| formula | space group | system | theory | remark | result | experiment |
|---|---|---|---|---|---|---|
| Pb2H6Zn | P21/c | - | optB88-vdW | - | harmonic mean of the directional hole effective masses 0.998 m_e; G_VRH 7.55 GPa; aggregate Young's modulus Y (VRH) 18.78 GPa; Hill-averaged Poisson ratio 0.244 | - |
| Fe4MnPdPt4Ni2 | P4mm | - | HSE06 hybrid DFT | - | magnetic moment per atom 1.8 Bohr magnetons per atom | - |
| Sr4O3 | R-3m | at 4 GPa | rev-vdW-DF2 | - | average DOS within approximately ±0.2 eV of the Fermi level 0.334 states/eV per atom | - |
| Rb2I3BrF2 | I4mm | - | DFT (PBEsol) | doubtful | mean electronic dielectric constant ε∞ 3.643; n∞ (orientational average) 1.909 | - |
| Ir2Ni2GeSi | P4mm | - | HSE06 hybrid DFT | - | calculated Eg 0.0 eV | - |
| thortveitite-type indium pyrosilicate | - | -3% (010) biaxial strain | r2SCAN meta-GGA | - | cell volume per atom 12 A^3/atom | unstrained In2Si2O7 (C2/m): volume = 11.89 Å³/atom (300 K, diffraction) |
| SrBiFeTiO6 | R3 | - | PBEsol+SOC | not the ground state | highest spin moment of any atom 3.936 μ_B; largest magnitude of the atomic orbital moment μL 0.019 μ_B | - |
| MgGaScSe2STe | P1 | - | SG4 | - | average electron effective mass 0.62 m_e | - |
| Si2HCl5 | P21/c | +3.6% [001] uniaxial strain, lateral dimensions fixed | r2SCAN+D3(BJ) | doubtful | average electron effective mass 2.27 m_e | - |
| Nb2MoRu | P4/mmm | - | HSE06 hybrid DFT | - | calculated Eg 0.0 eV | - |
| RbUO3Cl | P21/m | +3% uniaxial deformation along [100] | r2SCAN meta-GGA | - | a 7.624 Å; lattice parameter b 4.104 Å; theoretical density 5.224 g/cm3; avg. NN distance rNN 2.259 Å; shortest Rb–neighbor distance in the first coordination shell 2.912 Å; longest Rb–X distance (X = first-shell neighbor) 3.704 Å | RbUO3Cl (P21/m): a = 7.36, b = 4.113, c = 8.556 Å (single crystal, 296 K, single-crystal X-ray diffraction, on the paper's own axes) |
| TiVCSi | P-3m1 | - | PET-OMAD-S (machine-learned potential) | - | E_form -0.8 eV/atom | - |